When Sc2RuAlO6 (P4/mmm) is calculated with PBEsol, the calculated density is 5.020 g/cc, the mean distance to the closest neighbouring atom is 1.971 Å, the a is 3.717 Å, the unit-cell parameter c is 7.518 Å and the average nearest-neighbor distance at the 12-coordinate Sc site is 2.642 Å.
When boron nitride (BN) (P-6m2, #187) is calculated with LDA (remark: doubtful: it includes the strain energy of another functional's geometry), the structural energy difference relative to the P63/mmc form is -2.18 meV/atom.
When ferroelectric lithium metatantalate (R3c, #161) is calculated with r2SCAN+rVV10, the calculated energy gap is 4.15 eV. In experiments on it, the band gap is 4.8 eV (powder, UV-vis diffuse reflectance).
When Zn2AsBr (R3m) (+0.75% uniaxial strain along [11-20]) is calculated with r²SCAN, the calculated energy gap is 0.00 eV.
We ran r2SCAN+D3(BJ) on Li2 Na2 O1 Te1 (R-3m, #166) and found that its calculated energy gap is 1.13 eV.
We ran PBE on Ni3 Pd6 Rh3 Sc4 (P-6m2, #187) and found that its cell volume per atom is 15.2 Å3/atom.
When Au1 Cl6 Cs2 Mn1 (P-3m1, #164) (at 6 GPa) is calculated with RPBE, the N(E) within ~0.2 eV of EF is 0.334 states/eV per atom, the spin polarization ratio near the Fermi energy is 83.07 % and the largest on-site spin moment is 4.021 μ_B.
We ran HSE06@PBE on Al2Ga2P3As (Pm) (at 0.5 GPa) and found that its calculated energy gap is 1.92 eV.
When S1 Se1 Sn1 (Cm, #8) (-2% biaxial strain in the (001) plane) is calculated with PET-OMat-S+D3(BJ) (machine-learned potential), the strain energy is 4.248 meV/atom and the mean in-plane stress (negative in compression) is -1.489 GPa.
We ran PBEsol on cubic titanium(IV) oxide (Fm-3m, #225) and found that its calculated smallest valence-to-conduction band gap at the same k-point is 1.795 eV. When TiO2 (anatase, I41/amd) is measured, the smallest direct gap is 3.98 eV (experiment quoted from earlier work).
We ran HSE06 on a 2D form of S1 Te1 W1 and found that its calculated smallest valence-to-conduction band gap at the same k-point is 2.226 eV.
We ran PBEsol on As2 Nb1 O8 Ta1 (Pm, #6) and found that its calculated smallest valence-to-conduction band gap at the same k-point is 2.001 eV.
When Ag1 Cu2 Ni3 Sn2 (Pmm2, #25) is calculated with PET-OMat-S (machine-learned potential), the GH is 35.57 GPa and the Young's modulus E in the Hill approximation is 97.48 GPa.
When In1 Mn1 O3 (Pnma, #62) is calculated with PBE, the magnetic moment per atom is 0.80 μB per atom.
We ran r²SCAN on Cd1 K4 P2 (R-3m, #166) (+1.6% uniaxial strain along [11-20]) and found that its mean ε_trans is -0.351 %.
We ran HSE06@PBE on Ge2 Hg3 K2 S8 (C2, #5) (+1.5% uniaxial strain along [100]) and found that its calculated smallest valence-to-conduction band gap at the same k-point is 3.034 eV.
When Hf1 Ir2 (Fd-3m, #227) is calculated with optB88-vdW, the N(EF) is 0.926 states/eV per atom.
We ran PBEsol on Fe6PtPd (P4/mmm) and found that its N(E) within ~0.2 eV of EF is 1.136 states/eV per atom, its spin polarization ratio near the Fermi energy is -51.60 % and its largest on-site spin moment is 2.674 μ_B.
We ran PBEsol on N11 Na3 V6 (P4bm, #100) and found that its electron effective mass m* is 1.41 m₀.
When As1 K2 O6 Ta1 (Fm-3m, #225) is calculated with PET-OMAD-S (machine-learned potential), the lowest zone-centre optic mode frequency (negative when imaginary) is 179.4 1/cm.
We ran TPSS on Cd1 Mg2 O6 W1 (Imm2, #44) and found that its calculated smallest valence-to-conduction band gap at the same k-point is 1.998 eV.
When B2 CuPd (Pm-3m, #221) is calculated with EAM (force field), the cell volume per atom is 13.7 Å3/atom. In the lab, CuPd (Pm-3m) shows a volume of 13.34 Å³/atom (diffraction).
When Au1 Bi1 O2 (P4mm, #99) is calculated with PBE+D3(BJ) (remark: doubtful), the unit-cell parameter c is 3.793 Å and the average nearest-neighbor distance at the 4-coordinate Au site is 2.320 Å.
When elemental silicon (Si) (C2/m, #12) is calculated with PBE, the cell volume per atom is 21.3 Å3/atom. In the lab, Si (Fd-3m) shows a volume of 20.02 Å³/atom (300 K, diffraction).
We ran PBEsol on B1 N4 Sb1 Sc2 (Cm, #8) (at 5 GPa) and found that its a is 11.71 Å, its unit-cell parameter b is 3.059 Å, its unit-cell parameter c is 5.272 Å, its calculated density is 5.068 g/cc, its mean distance to the closest neighbouring atom is 1.825 Å and its average nearest-neighbor distance at the 4-coordinate Sc site is 2.161 Å.
When Al1 Cu2 Ni1 (P2/m, #10) (+1.2% biaxial strain in the (010) plane) is calculated with LDA, the N(E) within ~0.2 eV of EF is 0.430 states/eV per atom, the Fermi velocity averaged over the Fermi surface is 5.479 10⁵ m/s, the strain energy is 2.491 meV/atom and the mean in-plane stress (negative in compression) is 2.894 GPa.
When Hf1 O6 Si2 (C2, #5) is calculated with SevenNet-l3i5 (machine-learned potential), the heat of formation is -2.97 eV atom⁻¹.
When Ca2 Mn3 O8 (C2/m, #12) is calculated with WC, the heat of formation is -2.47 eV atom⁻¹.
When Mo1 Se2 Te2 W1 (P3m1, #156) (+0.75% biaxial strain in the (0001) plane) is calculated with PBE+D3(BJ), the harmonic mean of the directional hole effective masses is 0.974 m₀, the strain energy is 1.358 meV/atom and the mean in-plane stress (negative in compression) is 1.387 GPa.
When Ba1 O6 Sn1 Sr1 Ti1 (P4/nmm, #129) is calculated with MACE-MPA-0 (machine-learned potential), the heat of formation is -2.80 eV atom⁻¹.
We ran PW91 on Ga1 In1 S6 Sc2 (P-3m1, #164) (remark: doubtful: it includes the strain energy of another functional's geometry) and found that its heat of formation is -1.08 eV atom⁻¹.
We ran PBEsol on Hf1 Ru6 Si4 Sr1 (P6/mmm, #191) and found that its N(E) within ~0.4 eV of EF is 0.842 states/eV per atom.